NbWTa2Si4 (Pmm2, #25) was studied in BEEF-vdW (remark: doubtful: it includes the strain energy of another functional's geometry), where its energy of formation equals -0.21 eV/atom.
Ag3Au2Zn (P4/mmm, #123) was studied in PET-OMAD-S (machine-learned potential), where its lowest optical phonon at the zone centre (negative if imaginary) equals 61.09 cm⁻¹.
Al5PSb4 (R3m, #160) was studied in vdW-DF2, where its shear modulus (Hill average) equals 28.77 GPa, its Young's modulus (Hill average) equals 71.05 GPa, its elastic constant C11 equals 85.74 GPa, its elastic constant C12 equals 26.15 GPa, its elastic constant C13 equals 20.37 GPa and its elastic constant C33 equals 96.58 GPa.
Si3GeS8 (I-42m, #121) was studied in HSE06+D3(BJ), where its mean electron mass equals 0.41 m_e.
Within HSE06, Cd4ZnS5 (I-4m2, #119) is found to have a volume of 24.3 Å³/atom.
TiMo3 (Fm-3m) was studied in r2SCAN, where its density equals 8.959 g/cm³, its mean distance to the nearest neighbour equals 2.724 Å, its lattice constant a equals 6.290 Å and its shortest distance from Mo to another atom equals 2.724 Å.
Cs3La3Te2S4 (P1) was studied in MACE-MPA-0 (machine-learned potential), where its transverse speed of sound in a polycrystal equals 1.622 km/s and its elastic Debye temperature equals 161.6 K.
Measurements on LuVO4 (I41/amd) find a band gap of 3.87 eV (luminescence excitation spectra). Within HSE06, scheelite-type LuVO4 (I41/a) is found to have a calculated band gap of 4.14 eV.
SnZrS2Te2 (Cm) was studied in rVV10, where its volume equals 28.8 Å³/atom.
Within PBEsol, La6MnZnN2 (I4/mmm, #139) (-2.4% (110) biaxial strain) is found to have a lattice constant a of 5.347 Å, a lattice constant c of 15.78 Å, a density of 7.234 g/cm³, a mean distance to the nearest neighbour of 2.563 Å, a shortest distance from Zn to its first shell of neighbours of 3.118 Å and a longest distance from Zn to its first shell of neighbours of 3.118 Å.
Within r2SCAN, Ba2Te2SeS3 (Fmm2, #42) is found to have an energy of formation of -1.22 eV/atom.
BaCd2O3 (Immm, #71) was studied in HSE06, where its calculated band gap equals 1.86 eV.
ScInAl2N4 (P2/m, #10) was studied in HSE06, where its calculated band gap equals 3.11 eV.
HfSi6C2Ge5 (R3m, #160) was studied in MACE-MPA-0 (machine-learned potential), where its volume equals 19.1 Å³/atom.
TaNi6Cu (P-6m2, #187) was studied in PET-OMat-S (machine-learned potential), where its shear modulus (Hill average) equals 76.71 GPa, its Young's modulus (Hill average) equals 204.1 GPa, its elastic constant C11 equals 308.6 GPa, its elastic constant C12 equals 158.9 GPa, its elastic constant C13 equals 127.8 GPa and its elastic constant C33 equals 355.4 GPa.
VSnS2Se2 (P-3m1, #164) (+2% (0001) biaxial strain) was studied in rVV10, where its calculated band gap equals 0.00 eV.